First-principles data

hexagonal TiGe (P6₃/mmc) by optB88-vdW -> volume 21.5 Å³/atom
Sb₂S₃, sheet, uniaxially strained by +1.2% along a shortest lattice vector by LDA -> energy relative to the unstrained cell 0.877 meV/atom, uniaxial stress, positive in tension 0.922 N/m
orthorhombic RbTiOSe (Pmm2) by vdW-DF2 (remark: doubtful: it includes the strain energy of another functional's geometry) -> energy of formation -1.82 eV/atom
tetragonal Ba₂ZrTiO₆ (P4/mmm), under biaxial strain of +1% in the (001) plane by SevenNet-0 (machine-learned potential) -> energy relative to the unstrained cell 2.696 meV/atom, mean in-plane stress, positive in tension 2.982 GPa
hexagonal Zn₂Al₂O₅ (P6₃/mmc) by HSE06@PBE -> calculated smallest direct gap 4.049 eV
cubic ZnCdSc₄O₈ (F4̄3m) by MACE-MPA-0 (machine-learned potential) -> bulk modulus 144 GPa
orthorhombic TaW₃ (Cmmm) by LAK -> energy of formation -0.04 eV/atom
ZrCoGe2 (Pmc21) by PET-OMat-S (machine-learned potential) -> shear modulus (Hill average) 41.79 GPa, Young's modulus (Hill average) 111.9 GPa, Poisson's ratio (Hill average) 0.339, longitudinal speed of sound in a polycrystal 4.796 km/s, transverse speed of sound in a polycrystal 2.368 km/s, elastic Debye temperature 311.2 K
FeB-type TiSi (Pnma), +1% uniaxial strain along [001] by TPSS -> density of states within about 0.2 eV of the Fermi level 0.306 states/eV per atom
orthorhombic Ta₂AsP (Imm2), under biaxial strain of -1% in the (001) plane by vdW-DF-C09 -> volume 16.3 Å³/atom
orthorhombic Sn₃GeO₈ (Pmmm) by revPBE+D3 (remark: doubtful: the gap is so narrow that the bands may be crossed or inverted) -> calculated band gap 0.08 eV
ScLuIn2O6 (P-3m1), at 5 GPa by LDA -> calculated band gap 1.99 eV
orthorhombic CoPdNiSi₆ (Imm2) by PBEsol -> calculated band gap 0.00 eV
orthorhombic NbTaCSi (Pmm2) by r2SCAN -> volume 14.6 Å³/atom
Ca3Cu2O4Cl2 (I4/mmm), -1.2% uniaxial strain along [001] by r2SCAN -> lattice constant a 3.841 Å, lattice constant c 21.28 Å, density 4.043 g/cm³, mean distance to the nearest neighbour 2.230 Å, shortest distance from Ca to its first shell of neighbours 2.465 Å, longest distance from Ca to its first shell of neighbours 2.490 Å; vs measured: unstrained Ca3Cu2O4Cl2 (I4/mmm): a = 3.861, c = 21.349 Å (powder X-ray diffraction)
beta-Mn₂V₂O₇ by r2SCAN -> lattice constant b 8.720 Å, lattice constant c 5.009 Å, density 3.937 g/cm³, mean distance to the nearest neighbour 1.795 Å, β of the conventional cell 101.9 °, shortest distance from Mn to its first shell of neighbours 2.057 Å; vs measured: a = 6.713, b = 8.725, c = 4.969 Å (beta, monoclinic, diffraction, on the paper's own axes), density = 3.8 g/cm³ (thortveitite type, X-ray)
hexagonal MoSeTe (P6̄m2) by r2SCAN (remark: doubtful) -> hole mass (harmonic mean over directions) 0.879 m_e
rhombohedral ScInAl₂S₆ (R3) by PBEsol -> mean electron mass 0.88 m_e
NbS2, sheet by LDA -> work function 5.55 eV
GeBi₂Te₄, sheet, uniaxially strained by -1% along a shortest lattice vector by r2SCAN -> mean distance to the nearest neighbour 3.015 Å, height between the outermost atoms 11.37 Å, shortest distance from Ge to its first shell of neighbours 2.828 Å, longest distance from Ge to its first shell of neighbours 2.847 Å, transverse strain in the plane 0.298 %
cubic Rb₂Se by SevenNet-0 (machine-learned potential) (remark: without LO-TO splitting) -> top optical phonon 76 cm-1
trigonal In₂GaAlN₄ (P3m1) by PBE -> bulk modulus 145 GPa
L21 MnCo₂Si by PET-OMat-S (machine-learned potential) -> longitudinal speed of sound in a polycrystal 6.720 km/s, transverse speed of sound in a polycrystal 3.592 km/s, elastic Debye temperature 534.6 K; vs measured: Debye temperature = 520 K (calorimetric, low-temperature specific heat)
Li4Rh2MgPb (R3m) by PBE -> density of states within about 0.2 eV of the Fermi level 0.361 states/eV per atom
Ga2AlAs3 (Imm2), +2% biaxial strain in the (001) plane, other dimensions held by PET-OMAD-S+D3(BJ) (machine-learned potential) (remark: without LO-TO splitting) -> top optical phonon 342 cm-1
cubic Laves phase ZrMo₂, biaxially strained by +1.6% in the (001) plane, cell otherwise fixed by vdW-DF-cx -> calculated band gap 0.00 eV; vs measured: unstrained ZrMo2 (Laves, Fd-3m): band gap = 0 eV (a metal, no gap)
zinc blende CdSe by RPBE -> volume 31.7 Å³/atom; vs measured: CdSe (P63mc): volume = 28.05 Å³/atom (diffraction)
cubic Mn₃SnC (Pm3̄m), under biaxial strain of +1% in the (001) plane by PBE -> density of states within about 0.2 eV of the Fermi level 0.819 states/eV per atom, spin polarisation near the Fermi level -34.15 %, largest spin moment on one atom 1.181 μB, energy relative to the unstrained cell 3.224 meV/atom, mean in-plane stress, positive in tension 4.347 GPa; vs measured: unstrained Mn3SnC (cubic antiperovskite, Pm-3m): ordered moment = 2.4 μB (powder, for Mn, neutron diffraction)
rhombohedral TiWCo₃Al₃ (R3̄m) by SCAN (remark: doubtful: it includes the strain energy of another functional's geometry) -> energy of formation -0.20 eV/atom
SrSnBr4 (P4/nmm), at 4 GPa by PBE0@PBE -> calculated band gap 3.82 eV
CuAu-ordered InGaP₂ (P4̄m2) by PBE -> volume 23.6 Å³/atom
orthorhombic RuCoGeSi (Pmn2₁) by r2SCAN+rVV10 -> density of states within about 0.2 eV of the Fermi level 0.503 states/eV per atom, spin polarisation near the Fermi level -49.33 %, largest spin moment on one atom 0.881 μB